Calculated properties

Calculations on Fe4HfTa (space group F-43m) with DFT (r2SCAN) yield a Vzz at the Hf nucleus of 0.00 ×10²¹ V/m², a Vzz at the Ta nucleus of 0.00 ×10²¹ V/m², a Vzz at the Fe nucleus of -4.70 ×10²¹ V/m² and a ηQ(Fe) of 0.00.
Calculations on strontium chlorite (space group Ccce) with r2SCAN+rVV10 shifted to the HSE06 gap yield a long-wavelength index of refraction of 1.75, an electronic contribution to the dielectric constant of 3.06, a refractive index at 589 nm of 1.77, a long-wavelength refractive-index anisotropy of 0.101, an optical birefringence at 589 nm of 0.108 and an Abbe number Vd of 47.
Calculations on CaNiH4 (space group Cmcm) with DFT (r2SCAN) yield a Ni–H nearest-neighbor distance of 1.58 Å and a Ca–H nearest-neighbor distance of 2.27 Å.
With DFT (r2SCAN), we obtain for Pt4Sb4Ti2Zr (space group I-42m) an average electron effective mass of 0.98 m0.
With DFT (r2SCAN), we obtain for Ca2MgPt4Si3 (space group P-4m2) a mean Bader atomic volume of calcium of 13.1 Å^3, a mean Bader atomic volume of magnesium of 5.6 Å^3, a mean Bader atomic volume of platinum of 26.6 Å^3 and a mean Bader atomic volume of silicon of 13.8 Å^3.
With r2SCAN+SOC, we obtain for AsCrNi (space group P-62m) a magnetic anisotropy energy density of -0.19 MJ/m³, an E_MAE of -0.047 meV per magnetic atom and a spin-only saturation magnetization μ₀M_s of 0.91 T. Measurements on AsCrNi (P-62m) find a saturation moment per atom of 0.3713 μB (powder, 4.2 K, SQUID magnetometry).
Calculations on CuNi4S8 (space group F-43m) with DFT (r2SCAN) yield a Cu–S nearest-neighbor distance of 2.24 Å and a Ni–S nearest-neighbor distance of 2.24 Å.
With DFT (r2SCAN), we obtain for LaRhAsF (space group P4/nmm) a ⟨q_Bader⟩(La) of 1.84 e, a ⟨q_Bader⟩(Rh) of -0.36 e, a ⟨q_Bader⟩(As) of -0.63 e and a ⟨q_Bader⟩(F) of -0.85 e.
With DFT (r2SCAN), we obtain for CaCoSi2 (space group R-3m) a saturation magnetic polarisation Js of 0.14 T and a spin polarization P at the Fermi energy of -41 %.
With DFT (r2SCAN), we obtain for NiZn8Ga2 (space group C2/m) a CIELAB lightness L* of 87, a CIELAB a* of 0.00, a colour coordinate b* of -2 and a CIELAB chroma of 2.
With DFT (r2SCAN), we obtain for TiFeAs (space group P4/nmm) an avg. spin mag. moment per Fe (own + induced) of 2.08 Bohr magnetons.
With hybrid DFT (HSE06), we obtain for Sr6CdHf(BO3)6 (space group R-3) a calculated lowest direct bandgap of 6.10 eV, a calculated energy gap including spin-orbit interaction of 6.01 eV and a calculated spin-orbit-corrected direct band-gap energy of 6.10 eV.
With r2SCAN+rVV10, we obtain for C12H14CdCl4N2 (space group P21/c) a Vzz at the N nucleus of 2.47 ×10²¹ V/m², a ηQ(N) of 0.05, a magnitude of CQ(N) of 1.22 MHz, a highest ν_NQR(N) of 0.932 MHz, a Vzz at the Cd nucleus of -5.05 ×10²¹ V/m² and a ηQ(Cd) of 0.18.
Calculations on Cs2O12W3Zr (space group C2) with DFT (r2SCAN) yield a C46 of 15.8 GPa.
With r2SCAN+rVV10, we obtain for Ca2LaSb2 (space group P-3m1) an optical dielectric constant (real part, 633 nm) of 12 and a dielectric loss factor ε″ at 633 nm wavelength of 3.7.
With DFT (r2SCAN), we obtain for BaPt(AsO4)2 (space group P-3) an electron effective mass in the ab plane of 3.4 m0 and a conduction-band effective mass along c of 3.6 m0.